Computed values

At the HSE06+D3 level, ZnThAsN (Cmc21, #36) shows an E_form of -1.07 eV per atom.

At the DFT-HSE06 level, Sr2ZnO2Cl2 (I4/mmm) shows a calculated band gap of 3.36 eV. When it is measured, the band gap is 3.66 eV (powder, 295 K, diffuse reflectance).

According to DFT-r2SCAN, Ag2Si2O5 (P21, #4) has a crystallographic density D_x of 4.54 g/cm3 and an E_coh of 5.28 eV per atom.

According to DFT-r2SCAN, SnPtCaNa (F-43m, #216) has a cell volume per atom of 20.8 Å^3/atom.

According to DFT-PBE, the TaBaSe3 (11-20) surface (P63/mmc, #194) has a surface energy σ of 0.19 J m-2.

According to DFT-r2SCAN, Rh6AuGe3As (P-6m2) has a cell volume per atom of 15.0 Å^3/atom.

At the DFT-r2SCAN level, GaN: GaN with 1 Al and 2 H added, and 1 Ga removed, in charge state +2, structure fbb4e1 shows a ΔE vs. initial structure of -0.30 eV.

According to RPBE, the SnPt2Nd (10-13) surface (P63/mmc, #194) (remark: relaxed again to a volume 9% larger than its try's) has an E_ads of CH3 (RPBE) of 0.52 eV.

At the DFT code (r²SCAN) level, MoS2 with 20% WS2, doped with 10^17.5 cm⁻³ Nb, grown at 1025 °C with anion share 0.7 (remark: in holes, at the solubility limit) shows a log10 of the maximum achievable doping in cm⁻³ of 20.77.

According to r²SCAN+rVV10, Cu2CsI3 (Cmcm, #63) has an E_form of -0.73 eV per atom.

According to DFT-HSE06, cubic spinel zinc thioaluminate has a calculated band gap of 3.43 eV. In the lab, ZnAl2S4 (Fd-3m) shows a band gap of 3.42 eV (spinel).

According to DFT-PBE, the In3Lu2Cs (001) surface (I4/mmm, #139) has a surface energy σ of 0.05 J m-2.

According to DFT-r2SCAN, Si: silicon with 1 B and 1 F added, and 3 Si removed, in charge state −1, structure a322f1 has a ΔE vs. initial structure of 0.01 eV.

According to DFT-r2SCAN, Mg2ZnO3 (P-3m1) has a magnetization M of 0.00 Bohr magnetons per atom.

At the DFT-PBE level, the HO–Si(CH2)(O)–O–Si–PH2 dimer on a surface strained by +0.5% shows a strain and steric energy of 1.41 eV per dimer and an IP of 4.77 eV.

According to r²SCAN+rVV10, the (10-12) surface of Ba3(BO3)As (P63/mmc) has an ionization energy of 1.97 eV.

According to our DFT code (PBEsol), HfO2: polar orthorhombic HfO2 with 1 O and 2 Ti added, and 2 Hf removed, in charge state −2, structure b21928 has a ΔE vs. initial structure of -0.28 eV.

At the DFT-r2SCAN level, Be12Hf5La2 (R-3m, #166) shows a cell volume per atom of 14.9 Å^3/atom.

According to DFT-r2SCAN, ThRh (Cmcm) has a magnetization M of 0.00 Bohr magnetons per atom.

According to DFT-r2SCAN, InScSb2O8 (C2/c, #15) has a donor level depth E_C − E_D (hydrogenic model) of 34.10 meV, an a_B* of a hydrogen-like donor of 16.1 angstrom and a static relative permittivity ε_r screening a point charge of 13.0.

At the DFT-PBE level, the lutetium monosilicide (010) surface (Cmcm, #63) shows a WF of 2.59 eV.

At the DFT-r2SCAN level, VTaO5 (P4/nmm, #129) shows an E_form of -2.81 eV per atom.

At the r²SCAN+rVV10 level, Bi2Ge6O15 (P63/m, #176) shows a hole self-trapping energy of 0.65 eV and a depth of the hole polaron level of 2.44 eV.

At the DFT-r2SCAN level, K4Na5Lu9O18 (C2/m) shows a magnetization M of 0.00 Bohr magnetons per atom.

At the r²SCAN+rVV10 level, the InPd4Sb3 (100) surface (Imm2, #44) shows a surface energy σ of 1.16 J m-2.

According to DFT-r2SCAN, PtLaCa2Ge2 (Pnma, #62) has a magnetization M of 0.00 Bohr magnetons per atom.

According to VASP (LDA), knock-on displacement of Tl in InP at a strain of −1.72% has a threshold energy for atomic displacement of 11.1 eV, a FP formation energy of 4.78 eV, a barrier height for the return path of 0.414 eV and a relaxation volume Ω_rel of the pair of -14.2 Å³.

At the DFT-r2SCAN level, potassium nitrite (Imm2, #44) shows a cell volume per atom of 18.4 Å^3/atom. Experiment gives KNO2 (Cm) a volume of 18.41 Å³/atom (diffraction).

According to DFT-r2SCAN, Ru2CaB2 (Fddd, #70) has a magnetization M of 0.00 Bohr magnetons per atom.

At the DFT-r2SCAN level, the (01-11) surface of Cu2Ga2Al (P-3m1) shows a surface energy σ of 0.86 J m-2.

At the r²SCAN+rVV10 level, PdFe2As2Se4 (P21/c, #14) shows a magnetization M of 0.00 Bohr magnetons per atom.

According to DFT-HSE06, MgTiF6 (R-3) has a calculated band gap of 7.05 eV.